{"formula": "rocksalt tantalum monocarbide", "xc": "PET-MAD-S 1.6 (machine-learned potential)", "compression modulus [GPa]": 256, "measured": "bulk modulus = 283 GPa (rock salt, single crystal, from measured single-crystal elastic constants)"}
{"formula": "InHg", "sg": "R-3m, rhombohedral", "xc": "DFT (PBE)", "(ρλ)_ab [10⁻¹⁶ Ω m²]": 10.01, "c-axis resistivity–mean free path product [10⁻¹⁶ Ω m²]": 8.397}
{"formula": "SnAuAg2", "sg": "P3m1, trigonal", "case": "biaxially strained by +1% in the (0001) plane", "xc": "DFT (PBEsol)", "out-of-plane strain ε⊥ for the (0001) orientation [%]": -1.291}
{"formula": "BiYSbO4Br", "sg": "I4/mmm, tetragonal", "case": "biaxially strained by +0.75% in the (001) plane", "xc": "DFT (PBEsol)", "cell volume per atom [Å3/atom]": 16.5}
{"formula": "CdCl2", "sg": "P-3m1", "xc": "SevenNet-l3i5+D3(BJ) (machine-learned potential)", "ΔEf [eV per atom]": -1.20, "measured": "CdCl2 (C19, R-3m): formation enthalpy = -391.5 kJ/mol (298.15 K)"}
{"formula": "SnGeSeS3", "sg": "P1, triclinic", "case": "-0.5% strain applied along the [001] axis", "xc": "DFT (PBEsol)", "cell volume per atom [Å3/atom]": 26.2}
{"formula": "YLuTa2O8", "sg": "P2", "case": "+2.4% biaxial strain in the (010) plane", "xc": "SCAN", "remark": "doubtful", "hole conductivity effective mass (directional harmonic mean) [mₑ]": 1.630}
{"formula": "Zn5S2Se2Te", "sg": "R3m, rhombohedral", "xc": "DFT (PBEsol)", "calculated Eg [eV]": 0.32}
{"formula": "3C-silicon carbide", "sg": "F-43m, cubic", "case": "-3% biaxial (001) strain at constant perpendicular cell length", "xc": "PBE+D3", "wavenumber of the lowest-lying optical phonon at the Brillouin zone centre (negative if imaginary) [1/cm]": 835.3}
{"formula": "Al8Cu4Lu", "sg": "I4/mmm, tetragonal", "xc": "r2SCAN meta-GGA", "DOS near EF (about ±0.4 eV) [states/eV per atom]": 0.239}
{"formula": "ScGe2SbTe5", "sg": "P3m1, trigonal", "case": "biaxially strained by +1.5% in the (0001) plane", "xc": "HSE03", "calculated Eg [eV]": 0.55}
{"formula": "Na2KPS4", "sg": "I-42m, tetragonal", "xc": "DFT (PBE)", "cell volume per atom [Å3/atom]": 25.8}
{"formula": "ZnSiPSb", "sg": "R3m, rhombohedral", "xc": "DFT (PBE)", "ΔEf [eV per atom]": 0.10}
{"formula": "NiMnBAs", "sg": "Pm, monoclinic", "case": "at p = 6 GPa", "xc": "RPBE", "net magnetization [μ_B/atom]": 0.25}
{"formula": "Ru2CaSrO6", "sg": "I-42m, tetragonal", "case": "+3% biaxial (001) strain at constant perpendicular cell length", "xc": "DFT (PBEsol)", "DOS near EF (about ±0.2 eV) [states/eV per atom]": 0.720, "spin polarization ratio near the Fermi energy [%]": -21.71, "maximum local spin moment [μ_B]": 1.004, "strain energy [meV/atom]": 23.46, "average in-plane stress (tensile positive) [GPa]": 10.18}
{"formula": "Nb4C3Ge", "sg": "P6_3/mmc, hexagonal", "xc": "DFT (PBEsol)", "cell volume per atom [Å3/atom]": 12.5}
{"formula": "delafossite silver indium oxide", "xc": "DFT (PBE)", "elastic stiffness c33 [GPa]": 277.8, "elastic stiffness c44 [GPa]": 12.06}
{"formula": "Ni4SiGeO8", "sg": "F-43m, cubic", "case": "-4.5% biaxial (001) strain at constant perpendicular cell length", "xc": "DFT (PBE)", "hole conductivity effective mass (directional harmonic mean) [mₑ]": 1.547, "maximum local spin moment [μ_B]": 1.549, "strain energy [meV/atom]": 63.90, "average in-plane stress (tensile positive) [GPa]": -24.84}
{"formula": "zirconium germanate", "sg": "Cmmm, orthorhombic", "xc": "DFT (PBEsol)", "remark": "doubtful: it includes the strain energy of another functional's geometry", "ΔEf [eV per atom]": -2.53}
{"formula": "CdSbTe3", "sg": "C2/m", "xc": "optB88-vdW", "ΔEf [eV per atom]": -0.01}
{"formula": "In3SbBi2", "sg": "Pmm2, orthorhombic", "case": "+2% biaxial (001) strain at constant perpendicular cell length", "xc": "PBE+D3", "average in-plane stress (tensile positive) [GPa]": 1.664}
{"formula": "trisulfur dichloride", "sg": "P2_1/c, monoclinic", "xc": "r²SCAN+D3(BJ)", "cell volume per atom [Å3/atom]": 23.4}
{"formula": "Ru3TaNb2", "sg": "P4/mmm, tetragonal", "xc": "r2SCAN meta-GGA", "DOS near EF (about ±0.2 eV) [states/eV per atom]": 0.989}
{"formula": "SnSiP2", "sg": "R3m, rhombohedral", "xc": "DFT-LDA", "remark": "doubtful: it includes the strain energy of another functional's geometry", "ΔEf [eV per atom]": 0.01}
{"formula": "Al7PAs6", "sg": "R3, rhombohedral", "xc": "r2SCAN meta-GGA", "hole conductivity effective mass (directional harmonic mean) [mₑ]": 0.282}
{"formula": "RhKRbF6", "sg": "F-43m, cubic", "xc": "r2SCAN meta-GGA", "net magnetization [μ_B/atom]": 0.11}
{"formula": "SnGe4Se3Te2", "sg": "R3m, rhombohedral", "xc": "DFT (PBEsol)", "ΔEf [eV per atom]": -0.21}
{"formula": "tungsten phosphide", "sg": "P6_3/mmc, hexagonal", "xc": "DFT (PBE)", "calculated Eg [eV]": 0.00, "measured": "WP (Pnma): band gap = 0 eV (a metal, no gap)"}
{"formula": "TiBiSc2O6", "sg": "R3", "xc": "CHGNet 0.3.0 (machine-learned potential)", "compression modulus [GPa]": 125}
{"formula": "trirutile-type magnesium tantalate", "xc": "DFT (PBEsol)", "conduction-band effective mass [mₑ]": 1.65}
{"formula": "SnCuO2", "sg": "P4/nmm, tetragonal", "xc": "DFT-LDA", "calculated Eg [eV]": 0.00}
{"formula": "Hg2SSe", "sg": "R3m, rhombohedral", "xc": "DFT (PBE)", "remark": "without LO-TO splitting", "highest-frequency Γ mode without LO–TO splitting [1/cm]": 226}